Formula  Symmetry  Case  Functional  Remark  Result  experimental value
C  -  atomically thin sheet, biaxial in-plane strain ε = +2%  GGA-PBEsol  -  mean in-plane stress, positive in tension 7.754 N/m  -
MnPS₃  -  atomically thin sheet, biaxial in-plane strain ε = +1.5%  GGA-PBE  -  electron affinity 5.16 eV  -
monoclinic Pb₃GeO₄  Cm  -  rev-vdW-DF2  -  density 8.745 g/cm³; mean distance to the nearest neighbour 2.125 Å; lattice constant a 5.061 Å; lattice constant b 4.921 Å; lattice constant c 11.56 Å; β of the conventional cell 91.29 °  -
cubic CaTiO3  Pm-3m  -  GGA-PBE  -  volume 11.7 Å³/atom  CaTiO3 (Pnma): volume = 11.18 Å³/atom (298 K, diffraction)
zinc blende GaN  -  -  GGA-PBEsol  -  energy relative to the wurtzite structure 5.48 meV/atom  -
orthorhombic ZrTi₂TaVN₅  Imm2  uniaxial strain ε = -1.5% along [001]  r²SCAN  -  density of states within about 0.2 eV of the Fermi level 0.442 states/eV per atom; spin polarisation near the Fermi level 14.27 %; largest spin moment on one atom 1.813 μB  -
monoclinic Cu₂GaAlO₄  C2/m  -1% (001) biaxial strain  PET-OMat-S (machine-learned potential)  -  energy relative to the unstrained cell 2.615 meV/atom; mean in-plane stress, positive in tension -3.882 GPa  -
HfTi3S8  I-42m  -  PET-OMat-S (machine-learned potential)  without LO-TO splitting  highest zone-center phonon frequency 401 cm-1  -
InAlSe2  Cm  -2% uniaxial strain along [100]  PBE+D3(BJ)  -  hole mass (harmonic mean over directions) 0.362 m_e; energy relative to the unstrained cell 1.860 meV/atom; uniaxial stress, positive in tension -1.167 GPa  -
cubic SrCaZr₂O₆  Fm3̄m  -  GGA-PBEsol  -  mean electron effective mass 0.49 m_e  -
γ-CuI  -  initial space group Pc  HSE  -  calculated band gap 2.70 eV  band gap = 3.0 eV
monoclinic AlGaNAs  Cm  ordering with Cm symmetry, 56% of pairs unlike  PET-OMAD-S (machine-learned potential)  -  energy relative to the Cm order with 67% unlike pairs -25.80 meV/atom  -
orthorhombic Mg₂TlAlCl₈  Cmmm  under an applied pressure of 1.5 GPa  PET-OMat-S (machine-learned potential)  doubtful: it relaxed to a cell whose proportions differ from the given one's by over 8%  volume 26.0 Å³/atom  -
monoclinic GeSi₃O₈  C2  -0.75% (001) biaxial strain  GGA-PBE  -  mean electron effective mass 0.61 m_e  -
orthorhombic Li₃Mg₃Ag₂  Amm2  -  PET-OMat-S (machine-learned potential)  -  lowest optical phonon at the zone centre (negative if imaginary) 62.31 cm⁻¹  -
orthorhombic Hf₃CN₂  Cmmm  -  GGA-PBE  -  volume 12.0 Å³/atom  -
orthorhombic TbNiSi  Pnma  -  GGA-PBE  -  volume 17.2 Å³/atom  -
L12 TaCo3  Pm-3m  -1.5% biaxial strain in the (110) plane  BLYP  -  density of states within about 0.2 eV of the Fermi level 0.998 states/eV per atom; mean Fermi velocity 2.517 10⁵ m/s; energy relative to the unstrained cell 7.882 meV/atom; mean in-plane stress, positive in tension -6.853 GPa  -
orthorhombic ZrTiSi₄  Amm2  -2.4% (100) biaxial strain  LDA  -  lattice constant a 3.641 Å; lattice constant b 3.486 Å; lattice constant c 13.62 Å; density 4.831 g/cm³; mean distance to the nearest neighbour 2.504 Å; shortest distance from Si to its first shell of neighbours 2.392 Å  -
monoclinic Pd₃Co₂NiSi₃  Pm  in the unit cell of Pd₃Pt₂NiSi₃  vdW-DF-C09  -  density of states within about 0.2 eV of the Fermi level 0.709 states/eV per atom; spin polarisation near the Fermi level -38.15 %; largest spin moment on one atom 0.871 μB  -
orthorhombic Ti₃VSi₄  Pmmm  -  GGA-PBEsol  -  volume 13.8 Å³/atom  -
tetragonal La₂Ti₂O₅Se  P4/mmm  -  HSE03  -  calculated band gap 0.00 eV  -
trigonal YMoSe₃  P3m1  +1.2% (0001) biaxial strain  PBE+D3(BJ)  -  strain normal to the (0001) plane -0.889 %  -
monoclinic ZrMo₂N₃  C2/m  -  GGA-PBE  -  density of states within about 0.4 eV of the Fermi level 0.516 states/eV per atom  -